DFT results

DFT-r2SCAN gives Cu3Pd (P4/nmm) an energy of formation of 0.0 eV/atom. DFT-r2SCAN gives the Pd3CaN (111) surface (Pm-3m) a work function of 4.0 eV. DFT-HSE06 gives Mg3N2 (trimagnesium dinitride) (Ia-3) a theoretical least direct gap of 2.75 eV. In the lab, it shows a band gap of 2.8 eV (anti-bixbyite). DFT-HSE06 gives Cd2ZnTeSe2 (P3m1) a theoretical least direct gap of 1.51 eV and a theoretical band gap with spin-orbit coupling of 1.24 eV. DFT-r2SCAN gives Lu2CaO4 (Cmcm) a volume of 13 Å³/atom. When Lu2CaO4 (Pnma) is measured, the volume is 13.29 Å³/atom (diffraction). DFT-r2SCAN gives Ni18Ta8Zr (I4/mmm) an energy of formation of -0.3 eV/atom. DFT-r2SCAN gives AlKSi (P6_3/mmc) a shear modulus of 26 GPa and a Young's modulus of 63 GPa. r²SCAN+rVV10 gives EuBi10HfGe12Te36 (C2) a density of 6.43 g/cm³, an energy above competing phases of 9 meV/atom and a cohesive energy of 3.16 eV/atom. DFT-HSE06 gives WSi2P4 (R3m) a theoretical band gap of 0.8 eV. r²SCAN+rVV10 predicts that the (111) surface of Ba4InN2 (C2/m) has a work function of 2.1 eV. DFT-r2SCAN predicts that Pb2CaSrO6 (Pmn2_1) has a density of 7.44 g/cm³, an energy above competing phases of 14 meV/atom and a cohesive energy of 4.59 eV/atom. DFT-HSE06 predicts that WHfCu6Te4Se4 (F-43m) has a theoretical least direct gap of 1.63 eV and a theoretical band gap with spin-orbit coupling of 1.22 eV. r²SCAN+U predicts that V3O7 (trivanadium heptaoxide) (I2_12_12_1) has a largest atomic moment of 0.64 μB, a magnetisation of 0.00 T and a lead of parallel spins over the best other order of -11 meV per magnetic atom. DFT-HSE06 gives InGa5S6 (Cm) a theoretical band gap of 2.6 eV. DFT-r2SCAN predicts that AuNa2KO2 (Pnnm) has a shear modulus of 21 GPa and a Young's modulus of 53 GPa. r²SCAN+U gives VMg2O5 (Pnnm) a theoretical band gap of 1.7 eV.